Computed values

| crystal | symmetry | system | method | result | measured |
|---|---|---|---|---|---|
| ZrTiSi4 | C2/m, No. 12 | under biaxial strain of -0.8% in the (100) plane | PET-MAD-S 1.6 (machine-learned potential) | volume per atom 15.3 Å³ per atom | - |
| BiSbSe2Te | R3m, No. 160 | - | PET-OMat-S+D3(BJ) (machine-learned potential) | compression modulus 31 GPa | BiSbSe2Te (alloy, R-3m): bulk modulus = 46.5 GPa (high-pressure X-ray diffraction) |
| Ge9C | Imm2, No. 44 | - | GFN1-xTB (tight binding) | volume per atom 21.7 Å³ per atom | - |
| hexagonal FeGe | - | antiferromagnetic order between adjacent (0001) planes | DFT (PBE) | volume per atom 14.5 Å³ per atom | FeGe (P213): volume = 12.89 Å³/atom (diffraction) |